DFT results

Q: What does MACE-MPA-0 (machine-learned potential) give for coloradoite (HgTe)?
A: The bulk modulus B is 38 GPa.
Experimentally, HgTe (F-43m) has a bulk modulus of 42.3 GPa.

Task: estimate the PET-OMat-S (machine-learned potential) result for orthorhombic TiZrN (space group No. 31).
Answer: bulk modulus B 178 GPa

Q: What does PBEsol give for Hg5S2Se2Te (space group Imm2)?
A: The bulk modulus B is 52 GPa.

Task: estimate the PET-OMat-S+D3(BJ) (machine-learned potential) result for trigonal ordered In₀.₇₅Ga₀.₂₅Se (space group No. 156).
Answer: bulk modulus B 28 GPa

Task: estimate the GFN1-xTB (tight binding) result for monoclinic ordered Bi₄Te₂.₅Se₀.₅ (space group No. 10).
Answer: bulk modulus B 72 GPa

Q: What does PET-OMat-S (machine-learned potential) give for monoclinic ordered NiGe₀.₅Si₀.₅ (space group No. 11)?
A: The bulk modulus B is 146 GPa.

Q: What does PET-MAD-S 1.6 (machine-learned potential) give for B1 ZrN?
A: The bulk modulus B is 209 GPa.
In the lab, it shows a bulk modulus of 248 GPa.

Q: What does PBE give for cubic ordered Ta₀.₇₅Nb₀.₂₅ (space group No. 225)?
A: The bulk modulus B is 192 GPa.

Q: What does PET-OMat-S (machine-learned potential) give for orthorhombic NiPtTi₂Si₂ (space group No. 31)?
A: The bulk modulus B is 176 GPa.

Task: estimate the GFN1-xTB (tight binding) result for Ga3Al4P2As5 (space group Cm).
Answer: bulk modulus B 64 GPa

Q: What does PBE give for monoclinic Mg₄Ca₂As₃N (space group No. 8)?
A: The bulk modulus B is 48 GPa.

Task: estimate the EAM (force field) result for rhombohedral Ni₄Pd₈Pt₃Co (space group No. 160).
Answer: bulk modulus B 202 GPa

Task: estimate the r2SCAN result for tetragonal AcLa (space group No. 123).
Answer: bulk modulus B 23 GPa

Q: What does MACE-MPA-0+D3(BJ) (machine-learned potential) give for TeSeO6 (space group P21/c)?
A: The bulk modulus B is 121 GPa.

Q: What does MACE-MPA-0 (machine-learned potential) give for monoclinic Cu₃InO₂ (space group No. 3)?
A: The bulk modulus B is 55 GPa.

Task: estimate the PBE result for RuCoNiAl3 (space group P3m1).
Answer: bulk modulus B 180 GPa